Task: estimate the PBEsol result for Be2Si [Fm-3m].
Answer: density of electronic states g(E) within roughly 0.2 eV on either side of the Fermi level 0.140 states/eV per atom

Q: What does r2SCAN+D3(BJ) give for Bi₃SbTe₆ [Pm] (+2.4% uniaxial strain along [100])?
A: The lattice parameter along the a axis is 7.747 angstrom, the b-axis lattice constant is 4.341 angstrom, the length of lattice vector c is 10.69 angstrom, the mass density is 7.237 g/cm³, the average nearest-neighbor distance is 3.067 angstrom and the minimum distance from Sb to its nearest neighbors is 2.971 angstrom.

Q: What does PBE give for K2CdSiSe4 [I-4] (+1.5% uniaxial strain along [110])?
A: The elastic strain energy is -0.143 meV/atom and the uniaxial stress σ (positive in tension) is -0.065 GPa.

Q: What does PET-MAD-S 1.6 (machine-learned potential) give for InScAl2O6 [P21/c]?
A: The lowest zone-centre optic mode frequency (negative when imaginary) is -99.34 cm⁻¹.

Q: What does mBJ give for Y3In4N7 [C2/m] (on the lattice of Y3Sc4N7)?
A: The average electron effective mass is 0.25 m₀.

Q: What does PET-OMAD-S (machine-learned potential) give for Zn3SeTe2 [P3m1]?
A: The incompressibility is 53 GPa.

Task: estimate the PBEsol result for LaPb₃ [Pm-3m].
Answer: volume 29.1 Å^3/atom
In experiments on LaPb3 (Pm-3m), the volume is 30.16 Å³/atom (diffraction).

Task: estimate the MACE-MPA-0 (machine-learned potential) result for Pd4GeSi [C2/m] (remark: doubtful).
Answer: lowest zone-centre optic mode frequency (negative when imaginary) 85.96 cm⁻¹

Q: What does PBE give for Sn₂Ge₃S₅ [C2/m]?
A: The formation energy from the elements is -0.29 eV atom⁻¹.

Task: estimate the PBEsol result for defect chalcopyrite zinc gallium sulfide [I-4].
Answer: mass density 3.833 g/cm³, average nearest-neighbor distance 2.308 angstrom, lattice parameter along the a axis 5.270 angstrom, length of lattice vector c 10.39 angstrom and mean distance d_avg of the 4 nearest atoms from the Zn site 2.327 angstrom
Experimentally, ZnGa2S4 (I-4) has a density of 3.7 g/cm³ and a = 5.274, c = 10.44 Å (thiogallate).

Task: estimate the GLLB-SC result for Cs2S [P63/mmc].
Answer: calculated minimum direct energy gap 5.321 eV

Task: estimate the PET-OMAD-S (machine-learned potential) result for Sn2GeSi [P3m1].
Answer: incompressibility 53 GPa

Task: estimate the MACE-MPA-0 (machine-learned potential) result for Hf3Cr2Al3 [P63/mcm].
Answer: Hill shear modulus 57.02 GPa, VRH Young's modulus 148.1 GPa, stiffness matrix element C11 205.0 GPa, stiffness matrix element C12 110.3 GPa, stiffness matrix element C13 63.45 GPa and stiffness matrix element C33 218.7 GPa

Q: What does rigid-ion Morse (force field) give for BaCaTi₂O₆ [I-42m] (remark: doubtful)?
A: The volume is 12.2 Å^3/atom.

Task: estimate the PBE result for YLaAl₂O₆ [P-3m1].
Answer: formation energy from the elements -3.12 eV atom⁻¹

Task: estimate the rev-vdW-DF2 result for ScBN2 [Cmm2].
Answer: formation energy from the elements -0.65 eV atom⁻¹